First-principles data

| compound | space group | system | method | result | measured |
|---|---|---|---|---|---|
| Ba3Ti2Nb2O12 | Pn-3m | - | DFT-HSE06 | ΔE$_f$ -3.04 eV per atom | - |
| Be$_2$Ga$_2$Al$_4$O$_{11}$ (beryllium gallium aluminum oxide) | C2/c | - | DFT-r2SCAN | ΔE$_f$ -2.85 eV per atom | - |
| CsKLi$_4$SSe$_2$ | P4/nmm | - | DFT-HSE06 | net magnetic moment μ 0.00 μB per atom | - |
| CsN$_{28}$Si$_{14}$Ti$_2$W$_5$(010) | Pm | slab: large | DFT-r2SCAN | H$_2$O adsorption energy (r2SCAN) -0.69 eV | - |
| V$_3$Be$_2$Si (vanadium beryllium silicide) | Cmcm | (131) surface plane | DFT-r2SCAN | vacuum work function 4.28 eV | - |
| Ca$_5$Tc$_6$O$_{24}$ (calcium technetium oxide) | C2 | - | DFT-HSE06 | calculated density 4.05 g/cm³; formation energy with respect to competing phases 45 meV/atom | - |
| bismuth thioiodide (BiSI) | P-3m1 | compare: structure | DFT (LDA) | volume V calculated within the local density approximation (LDA) 30.36 Å3/atom; E$_{form}$ calculated within the LDA -0.397 eV per atom | BiSI (Pnma): volume 29.62 Å³/atom (diffraction), formation enthalpy -121.7 kJ/mol (powder, 298 K, EMF of concentration cells) |
| Lu$_2$Sc$_4$WN$_8$ (lutetium scandium tungsten nitride) | Imm2 | (101) surface plane | DFT-r2SCAN | E$_{surf}$ 1.20 J/m² | - |
| Lu$_7$Zr$_8$N$_{16}$ (lutetium zirconium nitride) | R-3m | - | DFT-r2SCAN | calculated density 9.02 g/cm³; formation energy with respect to competing phases 17 meV/atom; cohesive energy (E$_{coh}$) 6.87 eV per atom; total DOS at the Fermi energy 0.18 per eV per atom | - |
| ZrMnGe (zirconium manganese germanide) | Pnma | - | DFT-r2SCAN | ΔE$_f$ -0.71 eV per atom | - |
| CaYAlTiO6 | P-1 | - | DFT-r2SCAN | ΔE$_f$ -3.54 eV per atom | - |
| Cu$_3$Ir$_2$ScSn$_5$Zr$_4$ | C2 | - | DFT-r2SCAN | calculated density 8.50 g/cm³; formation energy with respect to competing phases -50 meV/atom; cohesive energy (E$_{coh}$) 5.28 eV per atom | - |
| Cd$_3$HgSe$_4$Te$_2$Zn$_2$(116) | P-4m2 | - | r²SCAN+rVV10 | E$_{surf}$ 0.41 J/m² | - |
| K$_2$MgCl$_4$ (potassium magnesium chloride) | Fd-3m | (111) surface plane | r²SCAN+rVV10 | E$_{surf}$ 0.33 J/m² | - |
| ScTiRu4AlSi | P4/mmm | - | DFT-r2SCAN | net magnetic moment μ 0.00 μB per atom | - |
| SrPd7 | P63/mmc | - | DFT-r2SCAN | ΔE$_f$ -0.16 eV per atom | - |